Simulation summary

Formula  Symmetry  Case  Functional  Remark  Result  observed
In2GaSb3  P3m1  (11-20) surface, 6.8 Å film  DFT-PBEsol  -  nearest-neighbor distance averaged over all atoms 2.732 Å; slab thickness d between the centres of the outermost atoms 5.194 Å; shortest nearest-neighbor distance 2.629 Å  -
Sn3SiGe  Pm  -  SCAN  -  formation energy per atom 0.12 eV atom⁻¹  -
SnZnSe2  R3m  Al substituting for Zn, 25% Al  PBE+D3  -  calculated largest spacing between adjacent energy levels near the Fermi level 0.510 eV; calculated energy separation between the highest filled and lowest empty states 0.000 eV  -
MgPbSeTe  R3m, #160  -  DFT-PBE  -  calculated E$_{g}$ (direct) 0.943 eV  -
MnCr$_{2}$O$_{4}$  I4$_{1}$md, #109  neutral $\mathrm{Vac_{Cr}}$, 28-atom host supercell  DFT (LDA)  doubtful: the moment doesn't fit the electron count, so bands are partly filled on this k-mesh  total magnetic moment per cell 1.479 μ_B; largest atomic spin magnetic moment 4.175 μ_B  -
TiCoSi  P31m, #157  $\mathrm{As_{Si}}$ (next to 3 Co and 6 Ti), 1 out of 9  DFT-r2SCAN  -  DOS within ~0.4 eV of E$_{F}$ 0.597 states/eV per atom; spin polarization around the Fermi energy 5.43 %; total magnetic moment per cell 3.827 μ_B; largest atomic spin magnetic moment 0.573 μ_B  -
ordered Sn$_{0.5}$Ge$_{0.5}$Se  Pmc2$_{1}$, #26  nanosheet, N = 2 layers  rev-vdW-DF2  doubtful  CBM depth below vacuum 4.16 eV  -
Cu2ZnGeSe4  I-4  -  HSEsol  -  calculated largest spacing between adjacent energy levels near the Fermi level 0.968 eV; calculated energy separation between the highest filled and lowest empty states 0.968 eV  band gap = 1.38 eV (powder, diffuse reflectance)
Li$_{5}$Al$_{4}$  C2/m, #12  $\mathrm{Pb_{Al}}$ (next to 3 Al and 11 Li), 1 out of 32  DFT-r2SCAN  -  DOS within ~0.4 eV of E$_{F}$ 0.143 states/eV per atom  -
WSeTe  P$\bar{3}$m1, #164  nanosheet, 1-layer slab  DFT (LDA)  doubtful  CBM depth below vacuum 4.25 eV  -
Na$_{4}$Li$_{2}$MnCl$_{8}$  I4/mmm, #139  neutral $\mathrm{Na_{Li}}$, 30-atom host supercell  DFT-PBE  -  average nearest-neighbor outward relaxation at the defect site 0.103 Å; largest displacement of a host atom 0.141 Å  -
MgZn3O4  R3m  neutral Zn interstitial, 32-atom cell, from the pure elements  DFT-PBEsol  doubtful: it includes the strain energy of another functional's geometry  defect formation energy 3.12 eV  -
RuC2  Pmmn  neutral Ru vacancy, 24-atom cell, Ru-rich  SevenNet-l3i5 (machine-learned potential)  -  defect formation energy 0.85 eV  -
D022 NbAl$_{3}$  -  (100) facet, 5.8 Å thin film  DFT-PBE  doubtful: it includes the strain energy of another functional's geometry  γ$_{surf}$ 2.03 J m-2  -
B1 MgS  -  (001) facet, 7.8 Å thin film  DFT (LDA)  -  calculated band gap 2.59 eV  -
Ge6Si6SeN15  R3  -  RPBE  doubtful  largest atomic spin magnetic moment 0.024 μ_B  -